Computed values

Task: estimate the PBE result for cubic MnFePd₆ (Fm3̄m, No. 225).
Answer: net moment 0.6 μB/atom

Experimentally, ScN (Fm-3m) has a highest zone-centre phonon of 340.7 cm⁻¹ (film, spectroscopic ellipsometry).
Q: What does PET-MAD-S 1.6 (machine-learned potential) give for B1 ScN (+1.5% strain applied along the [001] axis) (remark: without LO-TO splitting)?
A: The top optical phonon is 373 cm-1.

Q: What does r²SCAN give for monoclinic Au₃CuSn₄ (P2/m, No. 10) (-3% strain applied along the [001] axis)?
A: The longest distance from Au to its first shell of neighbours is 2.958 Å and the mean transverse strain is 1.146 %.

Task: estimate the r²SCAN result for cubic AuO₂ (Fm3̄m, No. 225).
Answer: density of states within about 0.2 eV of the Fermi level 0.780 states/eV per atom and mean Fermi velocity 3.438 10⁵ m/s

Task: estimate the PET-MAD-S 1.6 (machine-learned potential) result for tetragonal LiCu₄PAs₂ (P4/mmm, No. 123).
Answer: volume 19 Å³/atom

Q: What does r²SCAN give for MnSnF4 (C2/c)?
A: The net moment is 0.0 μB/atom.

In the lab, K2MnS2 (Ibam) shows an ordered moment of 2.279 μB (orthorhombic K2MnS2 type, single crystal, for Mn, 4 K, single-crystal neutron diffraction).
Task: estimate the PBEsol result for orthorhombic K₂MnS₂ (Ibam, No. 72) (remark: not the ground state).
Answer: largest spin moment on one atom 4.451 μB

Task: estimate the PBEsol result for hexagonal RbLiSe₂ (P6₃/mmc, No. 194).
Answer: volume 28 Å³/atom

Task: estimate the PBE result for orthorhombic TaMoIrCo₅ (Amm2, No. 38) ((001) in-plane biaxial strain of +2%).
Answer: lattice constant a 4.267 Å, lattice constant b 5.362 Å, lattice constant c 8.886 Å, density 12.48 g/cm³, mean distance to the nearest neighbour 2.523 Å and shortest distance from Ir to its first shell of neighbours 2.489 Å

Q: What does PET-OMAD-S (machine-learned potential) give for orthorhombic Au₃Ag₃Sn₂ (Pmm2, No. 25) (+1.6% strain applied along the [010] axis)?
A: The volume is 19 Å³/atom.

In the lab, unstrained InN (P63mc) shows a volume of 15.39 Å³/atom (diffraction).
Task: estimate the PBEsol result for rock salt InN ((001) in-plane biaxial strain of +0.8%).
Answer: volume 13 Å³/atom

Q: What does PBE give for fluorite CaF₂ ((111) in-plane biaxial strain of -1%)?
A: The mean electron mass is 0.56 m_e.